DFT results

compound  space group  system  method  remark  result  measured
ZnPdSc2  Fm-3m  -  PBEsol  -  bulk modulus 103 GPa  -
NiUBa2O6  Fm-3m  -  PBEsol+U  -  net spin moment 0.20 Bohr magnetons per atom  -
InGeS3  C2/m  1.5 GPa  rev-vdW-DF2  -  electron band mass 0.29 mₑ  -
Zn3BeTe4  I-42m  -  vdW-DF3-opt1  -  cell volume per atom 26.2 Å3/atom  -
Ni2AgCu3  P4/mmm  -  PBEsol  without LO-TO splitting  top zone-centre optical mode 275 cm⁻¹  -
ZnCdMg2Se4  I-42m  -  vdW-DF2  -  computed min. direct gap 1.207 eV  -
Ru6CoNi3  P4mm  -  PBEsol  -  cell volume per atom 12.2 Å3/atom  -
CoLaGe  P4/nmm  biaxially strained by -0.75% in the (001) plane  PBEsol  -  ε_⊥ (normal to the (001) plane) 0.899 %  -
TlOsBr6  R-3m  -0.75% [11-20] uniaxial strain  PBEsol  -  cell volume per atom 29.7 Å3/atom  -
ScPrSb  I4/mmm  -  PET-OMat-S (machine-learned potential)  -  lowest optical phonon frequency at Γ (imaginary shown as negative) 68.81 cm⁻¹  -
RbSbF4  C2  in the CsSbF4 lattice  HSE06  -  computed electronic band gap 5.79 eV  -
Hg6TeS5  P31m  -  PET-OMat-S+D3(BJ) (machine-learned potential)  -  bulk modulus 52 GPa  -
AlIrSc  P-62m  -  r2SCAN  -  formation energy per atom -1.02 eV per atom  -
Sn2Mg2PAs3  Pm  -  mBJ  doubtful: the gap is so narrow that the bands may be inverted  harmonic mean of the directional hole effective masses 0.271 mₑ  -
FePt3Pd12  P4/mmm  -  EV93  -  density of states within about 0.4 eV of the Fermi energy 1.350 states/eV per atom; spin polarisation in the vicinity of the Fermi level -13.30 %; maximum spin magnetic moment on a single atom 3.335 μ_B  -
HgCd2Se2Te  Cm  -  CAM-B3LYP  -  computed electronic band gap 3.10 eV  -
delafossite CuScO2  R-3m  biaxially strained by +4.5% in the (0001) plane  r2SCAN  -  electron band mass 0.74 mₑ  -
MgZn3Se4  P-4m2  -  PBEsol  -  elastic tensor component C13 50.16 GPa; elastic tensor component C33 81.50 GPa; elastic tensor component C44 31.42 GPa; VRH Poisson's ratio 0.325; polycrystalline longitudinal sound velocity 4.397 km/s; transverse sound velocity v_t of the polycrystalline aggregate 2.237 km/s  -
AlZr3N  Cmcm  +1.5% [001] uniaxial strain  r2SCAN  -  a 3.361 Å; unit cell dimension b 11.49 Å; lattice constant c 9.123 Å; crystallographic density D_x 5.930 g cm⁻³; mean nearest-neighbour (NN) spacing 2.399 Å; minimum first-shell coordination distance d_min of Zr 2.257 Å  AlZr3N (Cmcm): a = 3.369, b = 11.498, c = 8.982 Å (single crystal, single-crystal X-ray diffraction, on the paper's own axes)
Ag2CoSc3  P4/mmm  -  LDA  -  density of states within about 0.2 eV of the Fermi energy 0.917 states/eV per atom; maximum spin magnetic moment on a single atom 0.000 μ_B  -
CdHfO3  R-3  -  LDA  doubtful: it includes the strain energy of another functional's geometry  formation energy per atom -2.99 eV per atom  -
Pt2VS2Se4  P-3m1  opposite spins on successive (0001) layers  r²SCAN+D3(BJ)  -  a 3.627 Å; lattice constant c 15.73 Å; crystallographic density D_x 7.606 g cm⁻³; mean nearest-neighbour (NN) spacing 2.475 Å  -
Al2Ga2NSb3  P3m1  in the Ga2Al2NAs3 lattice  r2SCAN  -  density of states within about 0.2 eV of the Fermi energy 0.116 states/eV per atom  -
orthorhombic bismuth triselenide  -  +1.5% shear, axes [010] and [001]  HSE06  -  computed min. direct gap 1.514 eV  unstrained Bi2Se3 (tetradymite, R-3m): band gap 0.27 eV (298 K)